DFT results

In$_{7}$P$_{3}$As$_{3}$Sb (space group Imm2) by PBEsol → lowest zone-centre optic mode frequency (negative when imaginary) 31.05 1/cm
Pb3Cd2Se5 (space group R-3m), +1% uniaxial strain along [11-20] by r2SCAN → atomic volume 26.8 A^3/atom
BaPt$_{3}$Cu$_{2}$ (space group P6/mmm), +1.2% uniaxial strain along [0001] by r2SCAN → length of lattice vector a 5.498 Å, unit-cell edge length c 4.154 Å, D$_{calc}$ 12.98 g/cm3, average nearest-neighbor distance 2.707 Å, shortest center-to-vertex distance in the Ba coordination polyhedron 3.174 Å, distance from barium to the furthest atom in its first coordination sphere 3.445 Å
V$_{3}$B$_{2}$ (space group P4/mbm), -1.6% biaxial strain in the (001) plane by r2SCAN → index of refraction n for 589 nm light 3.600, index of refraction n for 193 nm light 1.946
Cr4Zn2CP (space group P-3m1) by r2SCAN (remark: doubtful: it relaxed to a cell whose proportions differ from the given one's by over 8%) → atomic volume 13.0 A^3/atom
C$_{10}$H$_{4}$Br$_{4}$N$_{2}$ (space group Cc) by HSE06+D3(BJ) (remark: doubtful: the cell isn't fully relaxed) → atomic volume 15.2 A^3/atom; vs observed: volume 15.21 Å³/atom (110 K, diffraction)
PdRh$_{3}$Ni$_{4}$As$_{2}$P$_{2}$ (space group P1) by r2SCAN → calculated bandgap energy 0.00 eV
Ta$_{2}$Mo$_{4}$C$_{3}$ (space group C2/m), -2.4% biaxial strain in the (001) plane, other dimensions held by MACE-MPA-0 (machine-learned potential) → ΔE vs. the undeformed cell 31.40 meV atom⁻¹, mean biaxial stress (tension positive) -17.71 GPa
HfZrTi$_{2}$Pd$_{4}$Cu$_{4}$In$_{4}$ (space group I-42m), on the lattice of HfZrTi2Pd4Cu4Al4 by r2SCAN → density of states N(E) averaged over approximately E$_{F}$ ± 0.4 eV 0.398 states/eV per atom
Sc$_{2}$Ni$_{6}$B (space group Fm-3m) by LDA (remark: doubtful: the average over energy may be far from the value at the Fermi level itself, and can even change the other way) → density of states N(E) averaged over approximately E$_{F}$ ± 0.2 eV 0.692 states/eV per atom
K$_{2}$MgGeS$_{4}$ (space group I-42m) by PBEsol → lowest zone-centre optic mode frequency (negative when imaginary) 90.26 1/cm, mean high-frequency relative permittivity 4.513, directionally averaged long-wavelength refractive index 2.124, birefringence Δn (n$_{e}$ − n$_{o}$) 0.131
titanium ditelluride, 2D sheet by r2SCAN → work function 4.94 eV
Ti$_{2}$RuNi$_{2}$Si$_{5}$ (space group P4mm) by HSEsol (remark: doubtful: it includes the strain energy of another functional's geometry) → energy difference ΔE with respect to the P4/mmm ordered configuration -6.645 meV atom⁻¹
Cu$_{3}$TeF$_{8}$ (space group C222) by r2SCAN (remark: doubtful: it includes the strain energy of another functional's geometry) → ΔH$_{f}$ -1.60 eV/atom
Ca$_{2}$Ga$_{2}$O$_{5}$ (space group Ima2), -2.4% uniaxial strain along [010] by HSE06 → calculated bandgap energy 4.11 eV
CsIrF$_{6}$ (space group R-3m), +1.5% uniaxial strain along [0001] by r2SCAN → spin polarization ratio near the Fermi energy -100 %, largest on-site spin moment 1.297 Bohr magnetons, ΔE vs. the undeformed cell -0.003 meV atom⁻¹, uniaxial tensile stress (negative in compression) 0.462 GPa
PtTe2 (space group P63/mmc) by RPA@r2SCAN → ΔH$_{f}$ -0.10 eV/atom; vs observed: PtTe2 (P-3m1): formation enthalpy -14 kcal/mol (298 K)
C$_{14}$H$_{4}$Br$_{10}$ (space group P-1) by rVV10 → electron effective mass 0.62 m₀
fcc Fe (space group Fm-3m), -1.5% uniaxial strain along [110] by MEAM (force field) → ΔE vs. the undeformed cell -13.52 meV atom⁻¹, uniaxial tensile stress (negative in compression) 1.984 GPa
WHfS$_{2}$Se$_{2}$ (space group P3m1) by rev-vdW-DF2 → ΔH$_{f}$ -0.97 eV/atom
tetragonal strontium hafnate (space group I4/mcm), +0.75% uniaxial strain along [110] by HSE06 → atomic volume 13.6 A^3/atom
V2Se3SH2 (space group Cm) by r2SCAN+D3(BJ) (remark: doubtful) → electron effective mass 0.89 m₀
K$_{3}$Au$_{2}$Br$_{5}$ (space group I4/mmm) by PBEsol (remark: doubtful: the gap is so narrow that the bands may be crossed or inverted) → calculated direct gap E$_{g}$,dir 1.317 eV
C2F6Te (space group P21/m) by HSE06+D3(BJ) → calculated direct gap E$_{g}$,dir 3.473 eV
AlSBr (space group R3m) by GW (G0W0@r2SCAN) → calculated bandgap energy 4.69 eV
Pd$_{6}$Cu$_{2}$B (space group Fm-3m), +3% biaxial strain in the (001) plane by PBEsol (remark: doubtful: two programs disagree under PBEsol) → index of refraction n for 193 nm light 1.541
ZrPdGe (space group P63mc) by r2SCAN → ΔH$_{f}$ -0.88 eV/atom
rhombohedral bismuth(III) telluride, +2.4% uniaxial strain along [0001] by LDA → atomic volume 33.5 A^3/atom; vs observed: unstrained Bi2Te3 (R-3m): volume 33.87 Å³/atom (diffraction)
K$_{2}$LaNb$_{5}$O$_{15}$ (space group P4/mbm), -3.6% biaxial strain in the (001) plane, other dimensions held by HSE06 → calculated direct gap E$_{g}$,dir 3.669 eV, hole effective mass m$_{h}$* harmonically averaged over directions 2.190 m₀
ErSeBr (space group Pmmn) by r2SCAN+D3(BJ) (remark: not the ground state; doubtful) → hole effective mass m$_{h}$* harmonically averaged over directions 0.592 m₀
MgLa$_{2}$HfO$_{6}$ (space group R-3) by PBEsol → ΔH$_{f}$ -3.46 eV/atom
Zr$_{4}$N$_{2}$O$_{5}$ (space group I4cm), -2% biaxial strain in the (110) plane by r2SCAN → lowest zone-centre optic mode frequency (negative when imaginary) 133.2 1/cm, mean high-frequency relative permittivity 5.978, directionally averaged long-wavelength refractive index 2.445